Computed values

PBE0 run on rhombohedral beta-cuprous thiocyanate finished: Eg^PBE0 = 4.15 eV [experiment: band gap = 3.6 eV (beta, hexagonal (rhombohedral), powder, UV-visible absorption)]
DFT-r2SCAN run on MgZrAg (P4/nmm) finished: mass per unit volume = 6.08 g cm⁻³, energy above the lowest-energy combination of other phases = 5 meV atom⁻¹, cohesive energy per atom = 3.56 eV atom⁻¹, density of states at the Fermi energy = 0.32 per eV per atom
DFT-r2SCAN run on tetragonal WSi2 (I4/mmm) finished: crystal elongation from the Wulff construction = 1.15, flatness of the crystal's equilibrium form = 1, proportion of the equilibrium particle surface occupied by the dominant facet type = 42 %, area-averaged γ of the equilibrium crystal shape (ECS) = 2.43 J/m2, E_form (5 nm NP) = -0.056 eV atom⁻¹, Wadell sphericity of the Wulff polyhedron = 0.96
DFT-r2SCAN run on orthorhombic Fe2CoGe (Pmmn), (011) face finished: surface energy σ = 1.7 J/m2
r2SCANh run on trigonal Ba3Fe3Ge2NbO14 (P321) (remark: the magnetic order is undecided) finished: maximum magnetic moment on an individual atom = 3.79 μ_B, spontaneous magnetization = 0.17 T, energy by which FM order is favored over the best competing order = -21 meV per magnetic atom
r2SCAN+rVV10 run on tetragonal carbon ditelluride (I-42d), without spin polarization finished: volume = 25 Å³/atom
DFT-HSE06 run on Rb4SrI6 (R-3c) finished: calculated band gap = 4.7 eV
DFT-r2SCAN run on trigonal Mg5Ta4O15 (P-3c1) finished: magnetic moment per atom = 0.0 Bohr magnetons per atom
DFT-r2SCAN run on trigonal Ba2CaO3 (P-3m1) finished: magnetic moment per atom = 0.0 Bohr magnetons per atom
DFT-r2SCAN run on Li4ZrTiN4 (P-3m1) finished: calculated band gap = 1.4 eV
DFT-r2SCAN run on rock-salt TiC (Fm-3m), dilute N solute finished: solution energy of N on the C site = -3.29 eV, solution energy of N on the C site at saturation = -0.14 eV, N_C defect relaxation volume ΔV_rel = -1.4 Å³
DFT-HSE06 run on wurtsalt ZnZrN2 finished: calculated minimum direct band gap = 3.94 eV, calculated band gap with SOC = 3.19 eV
DFT-r2SCAN run on Sc8Ni2Ru (C2/m), (201) surface (remark: on (201), C next to Sc, H to Ni and Sc) finished: energy barrier for CH4 dissociation from the molecularly adsorbed state (r²SCAN) = 0.65 eV, CH4 dissociation barrier starting from the gas-phase molecule at the r2SCAN level = 0.473 eV, r2SCAN dissociative adsorption energy of CH4 (adjacent fragments) = -1.01 eV, transition-state energy ETS for dissociative adsorption of CH4 (r²SCAN) = 0.47 eV
HSEsol run on Ca2ZnO3 (C2/c) finished: formation enthalpy = -2.5 eV atom⁻¹
DFT-r2SCAN run on monoclinic Ti6In2O (C2/m), (22-1) face finished: electron work function = 4.0 eV
DFT-r2SCAN run on tetragonal Sc2Cu2In (P4/mbm) finished: formation enthalpy = -0.4 eV atom⁻¹
DFT-r2SCAN run on cubic Nb6RuPd (Pm-3), (312) face finished: electron work function = 3.9 eV
DFT-HSE06 run on LiGe2N3 (Cmc21) finished: calculated band gap = 4.3 eV [experiment: band gap = 4.16 eV]
r2SCAN+rVV10 run on tetragonal barium zirconium oxide (I4/mcm) finished: formation enthalpy = -3.7 eV atom⁻¹ [experiment: BaZrO3 (Pm-3m): formation enthalpy = -1779.5 kJ/mol (298 K)]
r2SCAN+rVV10 run on tetragonal La2ZnSnBi3 (P-4m2), (112) face finished: surface energy σ = 0.8 J/m2
DFT-PBEsol run on rhombohedral Sc8Ti9WB36 (R-3m), (10-11) face finished: surface energy σ = 3.7 J/m2
RPBE run on rhombohedral In2BiTe (R-3m), (10-17) face (remark: relaxed again to a volume 9% larger than its try's) finished: *CO adsorption energy ΔE from RPBE = -0.01 eV, *COOH adsorption energy ΔE from RPBE = 0.15 eV, CO adsorption energy minus COOH adsorption energy using the RPBE functional = -0.16 eV
DFT-r2SCAN run on monoclinic SrYAgS3 (C2/m) finished: mass per unit volume = 4.52 g cm⁻³, energy above the lowest-energy combination of other phases = 4 meV atom⁻¹, cohesive energy per atom = 4.82 eV atom⁻¹
DFT-r2SCAN run on tetragonal UPt8 (I4/mmm) finished: formation enthalpy = -0.4 eV atom⁻¹